First-principles data

Ru₂SiTi (space group P4/mmm) was studied in GGA-PBEsol, where its D(E) averaged from about 0.4 eV below to about 0.4 eV above EF equals 0.106 states/eV per atom, its Voigt–Reuss–Hill shear modulus equals 138.2 GPa, its isotropic Young's modulus in the Voigt–Reuss–Hill (VRH) scheme equals 352.9 GPa, its highest zone-center phonon frequency of the computed cell equals 342.3 cm-1, its alloy formation enthalpy from the Pm3̄m parent compounds TiRu and SiRu equals -121.6 meV atom⁻¹ and its ν (Hill average) equals 0.277.
α-Sn (space group Fd-3m) was studied in LAK, where its D(E) averaged from about 0.4 eV below to about 0.4 eV above EF equals 0.034 states/eV per atom.
ordered ScSb₀.₅P₀.₅ (space group P4/mmm) was studied in LAK, where its D(E) averaged from about 0.4 eV below to about 0.4 eV above EF equals 0.105 states/eV per atom.
LiLa3 (space group Pm-3m) was studied in GGA-PBE, where its D(E) averaged from about 0.4 eV below to about 0.4 eV above EF equals 1.573 states/eV per atom, its Voigt–Reuss–Hill shear modulus equals 8.91 GPa, its isotropic Young's modulus in the Voigt–Reuss–Hill (VRH) scheme equals 23.85 GPa, its ν (Hill average) equals 0.339, its longitudinal wave speed cL in a polycrystal equals 2.643 km/s and its isotropic aggregate VS equals 1.306 km/s.
Within DFT-LDA, ThCr2Si2-type Co₂ScSi₂ is found to have a D(E) averaged from about 0.4 eV below to about 0.4 eV above EF of 0.540 states/eV per atom.
rock salt HfN was studied in GGA-PBEsol, where its D(E) averaged from about 0.4 eV below to about 0.4 eV above EF equals 0.302 states/eV per atom, its Voigt–Reuss–Hill shear modulus equals 168.6 GPa, its isotropic Young's modulus in the Voigt–Reuss–Hill (VRH) scheme equals 424.1 GPa, its stiffness matrix element C11 equals 642.9 GPa, its stiffness matrix element C12 equals 116.3 GPa and its stiffness matrix element C44 equals 124.1 GPa. Measurements on it find a shear modulus of 141 GPa (isotropic average), a Young's modulus of 420 GPa (ceramic, 298 K, 5% porosity), a C11 of 679 GPa (295 K, neutron scattering), a C12 of 119 GPa (295 K, neutron scattering) and a C44 of 150 GPa (rock salt).
Within GGA-PBEsol, ordered Hf₀.₂₅Ti₀.₇₅C (space group Pm3̄m) is found to have a D(E) averaged from about 0.4 eV below to about 0.4 eV above EF of 0.163 states/eV per atom, a Voigt–Reuss–Hill shear modulus of 185.4 GPa, an isotropic Young's modulus in the Voigt–Reuss–Hill (VRH) scheme of 449.1 GPa, a highest zone-center phonon frequency of the computed cell of 680.6 cm-1, an alloy formation enthalpy from the Fm3̄m parent compounds TiC and HfC of 54.56 meV atom⁻¹ and a ν (Hill average) of 0.211.
Ir was studied in WC, where its D(E) averaged from about 0.4 eV below to about 0.4 eV above EF equals 0.936 states/eV per atom.
NaCl-type CHf was studied in GGA-PBEsol, where its D(E) averaged from about 0.4 eV below to about 0.4 eV above EF equals 0.152 states/eV per atom, its polarization-averaged intraband plasma energy equals 3.549 eV and its mean ρ0 × λ over crystal directions equals 27.07 10⁻¹⁶ Ω m².
Within vdW-DF, LuRu₂Ti (space group Fm3̄m) is found to have a D(E) averaged from about 0.4 eV below to about 0.4 eV above EF of 0.526 states/eV per atom.
Within LAK, Hf3Ti (space group Pm-3m) is found to have a D(E) averaged from about 0.4 eV below to about 0.4 eV above EF of 1.357 states/eV per atom and an alloy formation energy referenced to the Fm3̄m phases of hafnium and titanium of 25.89 meV atom⁻¹.
Pt (space group Fm-3m) was studied in GGA-PBEsol, where its D(E) averaged from about 0.4 eV below to about 0.4 eV above EF equals 1.494 states/eV per atom, its Voigt–Reuss–Hill shear modulus equals 66.06 GPa, its isotropic Young's modulus in the Voigt–Reuss–Hill (VRH) scheme equals 184.2 GPa, its stiffness matrix element C11 equals 360.3 GPa, its stiffness matrix element C12 equals 254.8 GPa and its stiffness matrix element C44 equals 76.83 GPa. When it is measured, the shear modulus is 64 GPa (fcc), the Young's modulus is 173 GPa (fcc), the C11 is 346 GPa (single crystal), the C12 is 251 GPa (fcc) and the C44 is 76.5 GPa (single crystal, 300 K).
Within GGA-PBEsol, Al₄OsRu₃ (space group Im3̄m) is found to have a D(E) averaged from about 0.4 eV below to about 0.4 eV above EF of 0.727 states/eV per atom, a Voigt–Reuss–Hill shear modulus of 118.5 GPa, an isotropic Young's modulus in the Voigt–Reuss–Hill (VRH) scheme of 303.2 GPa, a highest zone-center phonon frequency of the computed cell of 369.3 cm-1, an alloy formation enthalpy from the Pm3̄m parent compounds OsAl and RuAl of 1.950 meV atom⁻¹ and a ν (Hill average) of 0.279.
Ag (space group Fm-3m) was studied in GGA-PBEsol, where its D(E) averaged from about 0.4 eV below to about 0.4 eV above EF equals 0.277 states/eV per atom, its stiffness matrix element C12 equals 106.6 GPa, its stiffness matrix element C44 equals 54.09 GPa and its highest zone-center phonon frequency of the computed cell equals 175.8 cm-1. As measured, it has a C12 of 93.7 GPa (single crystal, 298 K) and a C44 of 46.1 GPa (A1, single crystal, 298 K, adiabatic).
C₂HfTa (space group P4/mmm) was studied in GGA-PBEsol, where its D(E) averaged from about 0.4 eV below to about 0.4 eV above EF equals 0.259 states/eV per atom, its Voigt–Reuss–Hill shear modulus equals 216.2 GPa, its isotropic Young's modulus in the Voigt–Reuss–Hill (VRH) scheme equals 523.2 GPa, its highest zone-center phonon frequency of the computed cell equals 639.1 cm-1, its ν (Hill average) equals 0.210 and its longitudinal wave speed cL in a polycrystal equals 6.526 km/s. Experimentally, C2HfTa (alloy, Fm-3m) has a Young's modulus of 559.3 GPa.
C₃NZr₄ (space group Pm3̄m) was studied in GGA-PBEsol, where its D(E) averaged from about 0.4 eV below to about 0.4 eV above EF equals 0.201 states/eV per atom, its Voigt–Reuss–Hill shear modulus equals 183.0 GPa, its isotropic Young's modulus in the Voigt–Reuss–Hill (VRH) scheme equals 439.8 GPa, its highest zone-center phonon frequency of the computed cell equals 545.1 cm-1, its alloy formation enthalpy from the Fm3̄m parent compounds ZrC and ZrN equals -39.84 meV atom⁻¹ and its ν (Hill average) equals 0.201.